Simulation summary

Bi4Sb2Te9, neutral v(Sb) center in a sheet, 30-atom host supercell
functional: PBEsol
remark: doubtful: the cell, or its vacuum, may be too small for this result
work function: 5.20 eV

Co2NiSi6 (space group P-3m1), (11-20) surface, 7.5 Å film
functional: rev-vdW-DF2
work function: 5.19 eV

PtCu3 (space group Pm-3m), (111) surface, 6.5 Å film
functional: WC
work function: 5.10 eV

tetragonal IrPtCoAl3 (space group P4mm), (110) slab, d_slab = 6.1 Å
functional: PBEsol
work function: 4.95 eV

SnSb2Te4, Ga(Sn) center in a sheet, 1 of 4 replaced
functional: PBE+D3
work function: 4.59 eV

zirconium carbosulfide MAX phase (space group P63/mmc), (11-20) slab, d_slab = 5.1 Å
functional: PBEsol
work function: 3.44 eV

YRh2Si2 (space group I4/mmm), (100) surface, 6.0 Å film
functional: PBEsol
work function: 4.29 eV

rhombohedral Hf2Zr2C3N (space group R-3m), (11-20) slab, d_slab = 4.9 Å
functional: PBEsol
work function: 3.48 eV

VSSe (space group P3m1), sheet, 2 layers
functional: PBEsol
remark: doubtful
work function: 4.99 eV

tetragonal iron monotelluride, 2D sheet, number of layers: 1
functional: PBE+D3(BJ)
work function: 4.23 eV
experimental value: FeTe (P4/nmm): work function 4.43 eV (film, 10 layers, (001) face, UPS)

monoclinic IrCoSi2 (space group P21), (001) slab, d_slab = 13.7 Å
functional: PBEsol
work function: 4.69 eV

hexagonal tantalum mononitride (space group P-62m), (10-10) slab, d_slab = 12.0 Å
functional: PBEsol
work function: 4.45 eV
experimental value: TaN (phase not stated): work function 4.3 eV (film, approximate, gate metal)

V5S4 (space group I4/m), (110) surface, 18.8 Å film
functional: AM05
work function: 3.45 eV

monoclinic ordered W0.5Mo0.5 (space group P21/m), (001) slab, d_slab = 5.2 Å
functional: PBE
work function: 4.12 eV

marcasite-type RuSb2 (space group Pnnm), (100) surface, 15.0 Å film
functional: PBEsol
work function: 4.62 eV

orthorhombic ScTaGe4 (space group F222), (110) slab, d_slab = 8.9 Å
functional: RPBE
work function: 3.52 eV

trigonal Hf2TiCN2 (space group P3m1), (11-20) slab, d_slab = 9.5 Å
functional: PBEsol
work function: 3.31 eV

B2 YRh, (110) slab, d_slab = 9.6 Å
functional: PBEsol
work function: 3.63 eV

hexagonal Mg5In (space group P-62m), (10-10) slab, d_slab = 9.6 Å
functional: PBE
work function: 3.50 eV

rutile ruthenium oxide, (001) slab, d_slab = 7.7 Å
functional: PBEsol
work function: 4.37 eV
experimental value: RuO2 (P42/mnm): work function 5 eV

NiSe (space group P4/nmm), sheet, 1 layer
functional: LDA
remark: doubtful
work function: 4.85 eV

tetragonal Co2ZnSn (space group P4/mmm), (110) slab, d_slab = 4.3 Å
functional: PBE
work function: 4.40 eV

Co2CuAl, (001) film, about 8 Å thick (on the ordered crystal's own axes)
functional: r²SCAN
remark: doubtful
work function: 4.68 eV

hcp iron (space group P63/mmc), (10-10) slab, d_slab = 17.0 Å
functional: revPBE
remark: doubtful
work function: 4.41 eV
experimental value: Fe (phase not stated): work function 4.5 eV (value at 0 K)